Computed values

We ran vdW-DF-cx on ilmenite-type LiAsO3 (space group R-3) and found that its volume per atom is 9.9 A^3/atom. Experiment gives LiAsO3 (R-3) a volume of 9.48 Å³/atom (diffraction).
We ran PET-MAD-S 1.6 (machine-learned potential) on trigonal AlGaSi6Zr10 (space group P-31m) and found that its volume per atom is 18.5 A^3/atom.